DFT results

Cu3SrBa2As3 (R32), R32 atomic arrangement with 42% mixed pairs
functional: r²SCAN
volume: 24.2 Å³/atom

BaSbAs2 (C2/m), +4.5% shear deformation between [010] and [100]
functional: PET-OMAD-S (machine-learned potential)
energy relative to the unstrained cell: 4.898 meV/atom
shear stress: 1.209 GPa

Pb6Sn4Se4TeS5 (Pm)
functional: HSE06
computed smallest direct gap: 0.651 eV

GaMo3Nb3Ge (R3)
functional: PBEsol
volume: 15.7 Å³/atom

FeCuGa2 (P4/mmm)
functional: LDA
magnetic moment: 0.30 μB/atom

Sn3PdSr (I4mm)
functional: LDA
density of states within about 0.2 eV of the Fermi level: 0.335 states/eV per atom

C12H7NO3 (P-1)
functional: HSE06+D3
volume: 10.0 Å³/atom
lab value: volume = 10.20 Å³/atom (293 K, diffraction)

SnTe (F-43m)
functional: HSE06
computed band gap: 0.31 eV
lab value: SnTe (NaCl type, Fm-3m): band gap = 0.3 eV

C12H14Cl2N2O8 (P-1)
functional: r²SCAN+rVV10
volume: 9.8 Å³/atom
lab value: volume = 10.17 Å³/atom (120 K, diffraction)

ordered PbSn0.5Si0.5P2 (I-4)
functional: HSE06
computed smallest direct gap: 0.779 eV
hole mass (harmonic mean over directions): 0.433 m_e

YGeNO2 (Imma)
functional: r²SCAN+rVV10
electron effective mass: 0.70 m_e

ordered InSnSb0.25P0.75 (P-43m)
functional: r²SCAN
formation energy: 0.37 eV/atom